Computed values

| Formula | Symmetry | Case | experimental value | Theory | Remark | Result |
|---|---|---|---|---|---|---|
| orthorhombic Ag2Se (silver(I) selenide) | Pnma | - | Ag2Se (P212121): formation enthalpy -38 kJ/mol (298 K) | HSE06 | - | formation energy from the elements -0.1 eV/atom |
| (010) orthorhombic BaMg2S3 surface | Immm | - | - | r²SCAN+rVV10 | - | ionisation energy 4.9 eV |
| (01-12) rhombohedral Pd3Se2 surface | R32 | - | - | r²SCAN+rVV10 | - | surface energy 0.9 J/m2 |
| tetragonal Ag3MnF7 | P4/mbm | - | - | r²SCAN+rVV10 | - | maximum on-site magnetic moment 2.45 μ_B; saturation magnetisation μ_0M_s 0.00 T; energetic preference for ferromagnetism over the lowest-lying alternative ordering -1 meV per magnetic atom |
| orthorhombic BaY2S4 | Pnma | - | - | r²SCAN+rVV10 | - | modulus of elasticity in shear 35 GPa; Young modulus 90 GPa |
| triclinic Sc4Ti3O12 | P-1 | interstitial Na atom | - | the study of a defect in HSE06 (with r²SCAN's lattice and size correction) | - | depth of the defect donor level from the conduction band edge (HSE06 hybrid functional) 0.99 eV; deepest defect level from the nearest band edge (HSE06) 0.99 eV |
| (100) zircon scandium vanadate surface | - | - | - | band alignment (HSE06, as a correction to r²SCAN) | - | E_CBM − E_CBM(InP) at the HSE06 level -0.44 eV; HSE06 valence band offset (hole barrier) from InP 3.25 eV; HSE06 barrier min(Φe, Φh) for injection from InP at the most stable surface -0.44 eV |
| rhombohedral Ca4CoO6 | R-3c | double counting: following, kelvin: 600 | - | r²SCAN+DMFT at 600 K, paramagnetic | - | maximum persistent local moment μ_loc (one Cartesian component, paramagnetic DMFT) 0.98 μ_B; largest equal-time local moment ⟨m_z²⟩^(1/2) from dynamical mean-field theory (DMFT) 1.53 μ_B |
| Na6ScTa3Si6O24 | P1 | - | - | r²SCAN+rVV10 | - | formation energy from the elements -3.0 eV/atom |
| (010) orthorhombic La2Ni surface | Pnma | nonmagnetic calculation | - | r2SCAN | - | WF 2.7 eV |
| monoclinic CsAuSnSe3 | C2/m | - | - | r²SCAN+rVV10 | - | ρ_calc 5.70 g cm⁻³; energy relative to competing phases 17 meV atom⁻¹; cohesive energy of the solid 3.36 eV/atom |
| (001) orthorhombic SrNiGe surface | Pnma | nonmagnetic calculation | - | r2SCAN | - | surface energy 0.6 J/m2 |
| orthorhombic CdBe2Se3 | Fdd2 | - | - | r²SCAN+rVV10 | - | net spin moment 0.0 μ_B/atom |
| (101) tetragonal HfPd5Si surface | P4/mmm | - | - | r2SCAN | - | surface energy 1.8 J/m2 |
| rhombohedral YScO2 | R-3m | - | - | r²SCAN+rVV10 | - | elongation of the equilibrium crystal habit 1.25; flatness of the Wulff construction 1; percentage of total facet area from the dominant form in the equilibrium morphology 69 %; weighted surface energy γ̄ (Wulff shape) 1.155 J/m2; formation energy at a particle size of 5 nm -3.041 eV/atom; sphericity of the Wulff shape 0.89 |
| (001) tetragonal Hf4CN4 surface | I4/m | - | - | r2SCAN | - | ionisation energy 3.5 eV |
| (211) orthorhombic AgIn surface | Pnma | - | - | r2SCAN | perhaps lowered by a distortion | surface energy 0.6 J/m2 |
| (310) orthorhombic Bi2GeO5 surface | Cmc21 | - | - | r²SCAN+rVV10 | - | surface energy 0.9 J/m2 |
| alpha-lead(IV) oxide | Pbcn | interstitial Cu atom | - | r2SCAN | - | binding energy of an extra copper atom to the host lattice 1.06 eV; lattice volume expansion due to a single copper interstitial 22.8 Å³; change in total cell magnetisation on addition of one copper atom 0.99 μ_B |
| (0001) rhombohedral Y2Ni15Cu2 surface | R-3m | - | - | r2SCAN | - | surface energy 2.1 J/m2 |
| CaPtSb | F-43m | - | - | r²SCAN+rVV10 | - | ρ_calc 8.32 g cm⁻³; energy relative to competing phases 142 meV atom⁻¹; cohesive energy of the solid 4.65 eV/atom; electronic DOS g(EF) 0.67 per eV per atom |
| (210) orthorhombic CaMoO3 surface | - | - | - | PBEsol | - | surface energy 1.4 J/m2 |
| tetragonal HgInAlSe4 | I-4 | - | - | r²SCAN+rVV10 | - | net spin moment 0.0 μ_B/atom |
| (010) monoclinic NiAuSb4 surface | P21/c | sites: 1 | - | RPA, on RPBE's structures | - | ΔE_Cl* (RPA) -0.29 eV |
| monoclinic HgIn4Te3 | P21/m | - | - | r²SCAN+rVV10 | - | modulus of elasticity in shear 16 GPa; Young modulus 42 GPa |
| (0001) hexagonal CaCu2Si surface | P63/mmc | - | - | r2SCAN | on the Ca side of (0001), next to Ca | dissociation barrier of adsorbed H2O (r2SCAN) 0.13 eV; r2SCAN energy of H2O fragments coadsorbed on neighboring sites -3.29 eV; TS energy for H2O bond scission calculated with the r2SCAN meta-GGA -0.633 eV |
| trigonal Mo16Ru48N | P3m1 | nonmagnetic calculation | - | r2SCAN | - | ρ_calc 11.75 g cm⁻³; cohesive energy of the solid 6.03 eV/atom; electronic DOS g(EF) 0.876 per eV per atom |
| (101) orthorhombic TiCoPt surface | Cmcm | - | - | r2SCAN | - | surface energy 2.1 J/m2 |
| orthorhombic Sr4Ni | Cmce | - | - | r²SCAN+rVV10 | - | volume 44 A^3/atom |
| tetragonal CdIn2GeN4 | I-42m | - | - | r2SCAN | - | calculated Eg^dir 0.45 eV |
| sinhalite (MgAlBO4) | - | - | volume 8.66 Å³/atom (diffraction) | r2SCAN | - | volume 9 A^3/atom |
| (112) tetragonal TiNb7 surface | I4/mmm | - | - | PBEsol | - | surface energy 2.4 J/m2 |